DFT-HSE06 run on BInS3 (space group R-3c, No. 167) finished: calculated band gap = 1.46 eV
DFT-r2SCAN run on CdMo6Se8 (space group R-3, No. 148) finished: net magnetic moment = 0.00 μB per atom
DFT-r2SCAN run on AsFeMn2 (space group Cmcm, No. 63) finished: formation energy = -0.24 eV per atom
DFT-PBE run on AgAl2SiSr (space group I4mm, No. 107) finished: volume = 20.9 Å³ per atom
DFT-r2SCAN run on IrLa2O6 (space group P-3, No. 147) finished: net magnetic moment = 0.00 μB per atom
anisotropic Eliashberg theory in PBEsol run on MS2-lithium monoboride finished: superconducting temperature by anisotropic Eliashberg theory = 11.8 K
DFT-HSE06 run on BaFSbSe2 (space group P-1, No. 2) finished: calculated band gap = 1.88 eV
DFT-PBE run on YW2B2 (space group C2/c) finished: density = 10.45 g/cm³, energy above competing phases = 294 meV/atom, cohesive energy = 6.78 eV/atom, states at Fermi level = 0.41 per eV per atom
r2SCAN+rVV10 run on CdCl6Cs2Pd (space group I4/mmm, No. 139) finished: density = 4.12 g/cm³, energy above competing phases = 32 meV/atom, cohesive energy = 3.13 eV/atom
DFT-r2SCAN run on Ag2TlTm (space group Fm-3m, No. 225) finished: density = 11.73 g/cm³, energy above competing phases = 25 meV/atom, states at Fermi level = 0.30 per eV per atom
DFT-r2SCAN run on As2EuO4 (space group C2/m, No. 12) finished: volume = 18.7 Å³ per atom
DFT-r2SCAN run on BiMnO3 (bismuth manganese trioxide) (space group Pna2_1, No. 33) finished: largest atomic moment = 3.41 μB, magnetisation = 0.77 T, size of the spin polarisation at Fermi level = 100 %, lead of parallel spins over the best other order = 68.9 meV per magnetic atom [experimental value: BiMnO3 (monoclinic distorted perovskite, C2/c): saturation moment per atom 0.784 μB (magnetization); BiMnO3 (monoclinic perovskite, C2): ordered moment 3.2 μB (for Mn, 20 K, neutron powder diffraction)]
DFT-r2SCAN run on pyrite-type manganese diselenide finished: largest atomic moment = 4.35 μB, magnetisation = 0.00 T, lead of parallel spins over the best other order = -102.7 meV per magnetic atom [experimental value: ordered moment 5 μB (cubic, for Mn, 4.2 K); MnSe2 (P-3m1): saturation moment per atom 1.3 μB (monolayer, film, approximate, MBE-grown on GaSe-seeded GaAs)]
DFT-PBEsol run on AgBaP (space group P-6m2, No. 187) finished: net magnetic moment = 0.00 μB per atom
DFT-r2SCAN run on Na2O6TcU (space group P2_1/c, No. 14) finished: net magnetic moment = 0.00 μB per atom
HSEsol run on K2PbCl6 (space group P21/c) finished: calculated least direct gap = 3.08 eV, calculated band gap with spin-orbit coupling = 3.04 eV, density = 3.13 g/cm³, energy above competing phases = -30 meV/atom
DFT-r2SCAN run on Fe2CoRhN (space group P4/mmm) finished: net magnetic moment = 1.70 μB per atom
r2SCAN+D4 run on SeOCl2 (space group P-1) finished: formation energy = -0.59 eV per atom
DFT-r2SCAN run on BiCs2F6Rb (space group Fm-3m, No. 225) finished: density = 4.74 g/cm³, cohesive energy = 3.79 eV/atom
r2SCAN+rVV10 run on laurionite (lead chloride hydroxide) finished: density = 6.30 g/cm³, energy above competing phases = -36 meV/atom, cohesive energy = 3.73 eV/atom [experimental value: density 6.24 g/cm³ (laurionite)]
r2SCAN+rVV10 run on Hf3TaAs2Te3 (space group R3m) finished: net magnetic moment = 0.00 μB per atom
r2SCAN+rVV10 run on Cl3CrLi (space group Cc, No. 9) finished: density = 2.79 g/cm³, energy above competing phases = 27 meV/atom, cohesive energy = 3.55 eV/atom
r2SCAN+U+rVV10 run on Cl3InV (space group R-3, No. 148) finished: volume = 26.8 Å³ per atom
DFT-PBE run on O4ScSr2 (space group I4/mmm, No. 139) finished: density = 4.40 g/cm³, energy above competing phases = 82 meV/atom, cohesive energy = 5.60 eV/atom, states at Fermi level = 0.76 per eV per atom
DD-RSH-CAM run on olivine-type Mg2SiS4 (space group Pnma) finished: calculated excess of the least direct gap over the band gap by DD-RSH-CAM = 0.00 eV
DFT-r2SCAN run on F6HgNa2 (space group Fm-3m, No. 225) finished: calculated band gap = 0.82 eV
DFT-HSE06 run on BiLiO2 (space group Cc, No. 9) finished: calculated least direct gap = 1.99 eV
DFT-r2SCAN run on LuYO3 (space group R3c) finished: calculated least direct gap = 4.84 eV
r2SCAN+D4 run on BiBr4O4Sb3 (space group Amm2, No. 38) finished: net magnetic moment = 0.00 μB per atom
r2SCAN linear response, Monte Carlo run on PdAs2O6 (palladium(II) metaarsenate) (space group P-31m, No. 162) finished: Néel temperature by linear response = 130 K [experimental value: Néel temperature 150 K (approximate)]
r2SCAN+rVV10 run on NaLuS2 (sodium lutetium sulfide) (space group R-3m, No. 166) finished: density = 5.12 g/cm³, energy above competing phases = -182 meV/atom, cohesive energy = 5.09 eV/atom
DFT-r2SCAN run on Sc2Zr3Ga3 (space group P63/mcm), no spin finished: formation energy = -0.58 eV per atom